First-principles data

KYbSiS4 in P21 by r2SCAN, corrected for spin-orbit coupling → calculated band gap 0.26 eV; vs experiment: KYbSiS4 (monoclinic): band gap 2.34 eV (single crystal)
trigonal Te in P3_121, geometry: r2SCAN-rVV10 by HSE06 hybrid DFT → calculated band gap 0.57 eV; vs experiment: band gap 0.34 eV (at 10 K, by optical absorption, on a single crystal)
TiFe2O4 in Imma by B3LYP → calculated band gap 1.61 eV; vs experiment: TiFe2O4 (Fd-3m): band gap 2.2 eV
Pb5(PO4)3Cl in P63/m by HSE06, corrected for spin-orbit coupling → calculated band gap 4.25 eV
ZrLa2S5 in Pnma by HSE06 hybrid DFT → calculated band gap 1.85 eV
spinel MoAg2O4, geometry: r2SCAN by B3LYP → calculated band gap 3.95 eV; vs experiment: optical gap 3.38 eV (the highest of five samples, the lowest being 3.30 eV, at an unstated temperature, by diffuse reflectance, on a powder)
Th2Se5 in Pbcn by HSE06 hybrid DFT → calculated band gap 1.49 eV
Sn3ZnCs2Se8 in P2_12_12_1 by HSE06 hybrid DFT (remark: it relaxed far from the starting structure) → calculated band gap 2.35 eV; vs experiment: band gap 2.12 eV (orthorhombic)
Ag2Nb(S2)(P2S6) in Pnma by DFT (PBEsol) → calculated band gap 1.46 eV
cotunnite-type SnCl2 in Pnma, on the r2SCAN+rVV10 structure by LAK → calculated band gap 3.62 eV; vs experiment: band gap 3.9 eV (300 K, diffuse reflectance)
AlLiO2 in P4_12_12 by r2SCAN meta-GGA → calculated band gap 5.50 eV
marcasite-type OsSb2 by B3LYP → calculated band gap 1.24 eV; vs experiment: band gap 0.2 eV
Zn2MoO7Se in P2_1, geometry: r2SCAN by r2SCANh → calculated band gap 5.05 eV
β-SiC by r2SCAN0 → calculated band gap 3.16 eV; vs experiment: band gap 2.2 eV (3C, 298 K)
α-Bi2O3 in P2_1/c, geometry: r2SCAN by B3LYP → calculated band gap 3.81 eV; vs experiment: band gap 2.8 eV (approximate)
orthorhombic GeS in Pnma by vdW-DF3-opt2 → calculated band gap 1.06 eV; vs experiment: band gap 1.65 eV (orthorhombic, direct)
AsI3 in R-3, geometry: r2SCAN-rVV10 by r2SCAN0 → calculated band gap 3.60 eV; vs experiment: band gap 2.31 eV (90 K, indirect, optical absorption)
α-MoMnO4 in C2/m by DFT (PBE) → calculated band gap 1.34 eV
rock salt BaSe in Fm-3m, geometry: r2SCAN-rVV10 by HSE06 with spin-orbit coupling → calculated band gap 2.66 eV; vs experiment: band gap 3.42 eV (NaCl type, single crystal, 2 K, indirect, X conduction band to Γ valence band)
cubic BaZrO3 in Pm-3m, on the r2SCAN structure by r2SCANh → calculated band gap 4.56 eV; vs experiment: band gap 4.76 eV (cubic perovskite, UV-visible transmittance)
pyrochlore Hf2La2O7 by MS2 → calculated band gap 4.61 eV; vs experiment: Hf2La2O7 (pyrochlore, Fd-3m): optical gap 5.55 eV (film, indirect, annealed at 950 C, transmittance Tauc plot)
ReK2H9 in P-62m, geometry: r2SCAN by G₀W₀@PBE → calculated band gap 7.67 eV
monoclinic B2S3 by HSE06 hybrid DFT → calculated band gap 3.51 eV; vs experiment: B2S3 (phase not stated): band gap 3.7 eV
Pb4V2O21Se6 in Fdd2 by r2SCAN+rVV10 → calculated band gap 2.47 eV
spinel Fe2CdO4, based on the r²SCAN + U crystal structure by G₀W₀@HSE06 with spin-orbit coupling → calculated band gap 4.21 eV; vs experiment: band gap 2.3 eV
Bi12GeO20 in I23, geometry: r2SCAN by DD-r2SCANH with spin-orbit coupling → calculated band gap 3.76 eV; vs experiment: band gap 3.25 eV (optical)
CdK3B5O10 in P2_1/c, geometry: r2SCAN by G₀W₀@r2SCAN, plus r2SCAN's shift by spin-orbit coupling → calculated band gap 7.11 eV
orthorhombic PbCsBr3 in Pnma by B3LYP → calculated band gap 3.30 eV
spinel Cr2CdS4, geometry: r2SCAN by LAK → calculated band gap 1.66 eV; vs experiment: optical gap 1.6 eV (spinel, 300 K, approximate)
LiInS2 in Pna21 by HSEsol → calculated band gap 3.32 eV; vs experiment: band gap 3.57 eV (orthorhombic)
aragonite-type PbCO3 by vdW-DF2 → calculated band gap 3.21 eV; vs experiment: band gap 4.4 eV
BiRbGeS4 in P2_1/c by BLYP (remark: it relaxed far from the starting structure) → calculated band gap 2.29 eV; vs experiment: BiRbGeS4 (monoclinic): band gap 2.23 eV